Computed values

InGaTe2 (space group Pbca) by HSE06 → theoretical bandgap 1.17 eV
Hf2Ta4W2N9 (space group Amm2) by r2SCAN → mass per unit volume 12.79 g/cm3, E_compound − E_competing phases 121 meV/atom, cohesive energy 7.30 eV per atom, DOS(EF) 0.08 per eV per atom
V4O9 (space group C2/c) by r2SCAN+U → net spin moment 0.15 μB/atom
K2YF5 (space group Cmcm) by HSE06 → theoretical smallest valence-to-conduction band separation at the same k-point 8.16 eV, theoretical band-gap energy (incl. SOC) 8.16 eV
Ti3Ge2C2 (space group P-3m1) by r2SCAN → net spin moment 0.00 μB/atom
MnIn2I4(110) surface (space group I-42m) by r2SCAN+U+rVV10 → surface energy γ 0.08 J m-2
2H-WTe2, neutral vacant tellurium site (Va_Te), Te-rich by r2SCAN+rVV10 → E_form 2.78 eV
LiHgAl3Si3O12 (space group P-1) by HSE06 → theoretical bandgap 4.24 eV
NaCa2YO4 (space group I-42m) by r2SCAN → average volume per atom 13.7 Å³/atom
Li4Ni(PO4)2 (space group P21/c) by r2SCAN+U (remark: the magnetic order is undecided) → net spin moment 0.00 μB/atom
MgCdAs4 (space group P2221) by r2SCAN → mass per unit volume 4.86 g/cm3, E_compound − E_competing phases 26 meV/atom, cohesive energy 2.66 eV per atom
CaMgAsI (space group P-3m1) by r2SCAN+rVV10 → average volume per atom 29.2 Å³/atom
NaBH4 (space group P42/nmc) by HSE06 → theoretical bandgap 7.59 eV
BaF2 (space group P-62m) by r2SCAN → average volume per atom 17.8 Å³/atom; vs measured: BaF2 (Fm-3m): volume = 19.86 Å³/atom (diffraction)
CsC8 (space group P63/mmc) by r2SCAN → net spin moment 0.00 μB/atom
W3Mo2O15 (space group P21/m) by r2SCAN+U+rVV10 → average volume per atom 12.2 Å³/atom